## Mn2Sr2CP2 (C2/m)
MACE-MPA-0 (machine-learned potential) results
mean atomic volume: 18 Å³ per atom

## TiCu2MgSe4 (I-4)
PBEsol results
mean atomic volume: 22 Å³ per atom

## Al2Ga2N3P (Cm), under uniaxial strain of -1% in the [001] direction
r2SCAN results
mean atomic volume: 13 Å³ per atom

## WNb4B6 (Cmmm)
PET-OMat-S (machine-learned potential) results
mean atomic volume: 11 Å³ per atom

## InCu2BaS4 (I-42m)
PBEsol results
mean atomic volume: 22 Å³ per atom

## Al3Pd4Hf (R-3m)
WC results
mean atomic volume: 15 Å³ per atom

## NpO2F2 (R-3m)
MACE-MPA-0+D3(BJ) (machine-learned potential) results
mean atomic volume: 15 Å³ per atom

## C24H12Cl4N4O2S8 (P-1), at p = 1 GPa
r2SCAN+D3(BJ) results
mean atomic volume: 12 Å³ per atom
measured: C24H12Cl4N4O2S8 (P-1) at ambient pressure: volume 13.26 Å³/atom (293 K, diffraction)

## Ir6WTa (P-6m2)
PBEsol results
mean atomic volume: 14 Å³ per atom

## Mn4MoTi (F-43m)
r2SCAN results
mean atomic volume: 12 Å³ per atom

## MoTaSi3C5 (P3m1)
r2SCAN results
mean atomic volume: 12 Å³ per atom

## Ba3Ga4Sn2 (C2/m)
PBEsol results
mean atomic volume: 30 Å³ per atom

## Ni8Co (I4/mmm)
SevenNet-0 (machine-learned potential) results
mean atomic volume: 11 Å³ per atom

## Sc2LiNaS4 (P3m1), at p = 8 GPa
HSE06 results
mean atomic volume: 17 Å³ per atom

## CaRbH3 (Pm-3m)
HSE06 results
mean atomic volume: 19 Å³ per atom
measured: volume 18.80 Å³/atom (diffraction)

## NiCr3 (Pm-3n)
PET-OMat-S (machine-learned potential) results
mean atomic volume: 11 Å³ per atom

## Al2In3N4Sb (R3m)
PBEsol results
mean atomic volume: 16 Å³ per atom

## PbZnO3 (R-3)
PBEsol results
mean atomic volume: 12 Å³ per atom

## AlRuTi (Amm2)
r2SCAN results
mean atomic volume: 15 Å³ per atom

## He (Im-3m), at 2 GPa
PET-OMat-S+D3(BJ) (machine-learned potential) results
mean atomic volume: 9 Å³ per atom

## CsGeBiI6 (P312)
HSE06 results
mean atomic volume: 52 Å³ per atom

## NbZnLaBaO6 (P1), under uniaxial strain of -3% in the [001] direction
PBEsol results
mean atomic volume: 13 Å³ per atom

## In4Ga3P5As2 (R3m)
PET-OMat-S (machine-learned potential) results
mean atomic volume: 20 Å³ per atom

## VMgF6 (C2/m), C2/m configuration, 100% heteroatomic pairs
MACE-MPA-0 (machine-learned potential) results
mean atomic volume: 15 Å³ per atom

## Sn2HgMgCu4Se4Te4 (Amm2)
PET-OMat-S (machine-learned potential) results
mean atomic volume: 28 Å³ per atom

## NbTaFeO6 (Cm), ↑↑ spin arrangement
LDA results
mean atomic volume: 12 Å³ per atom

## KScIn2Br6 (R3), at 6 GPa
PET-OMat-S (machine-learned potential) results
mean atomic volume: 28 Å³ per atom

## Ca2CuGe2 (C2/m), +1% uniaxial strain along [100]
r2SCAN results
mean atomic volume: 21 Å³ per atom

## Al2NbZr3C2 (P3m1)
r2SCAN results
mean atomic volume: 17 Å³ per atom

## ZrGeO4 (R-3m)
rigid-ion Morse (force field) results
mean atomic volume: 10 Å³ per atom
measured: ZrGeO4 (I41/a): volume 10.41 Å³/atom (diffraction)

## BeMgSi2P4 (I-4)
MS0 results
mean atomic volume: 19 Å³ per atom

## HNiSe2 (Pmn21)
rev-vdW-DF2 results
mean atomic volume: 17 Å³ per atom